As measured, CuScS2 (P3m1) has a smallest direct gap of 2.3 eV (optical absorption). CuScS$_{2}$ (space group P3m1) was studied in hybrid DFT (HSE06), where its computed least direct gap equals 2.67 eV.

Within DFT (r2SCAN), Na4CuMn5O10 (space group C2/m) is found to have a largest atomic moment of 3.23 μB and a lead of parallel spins over the best other order of -71.4 meV per magnetic atom.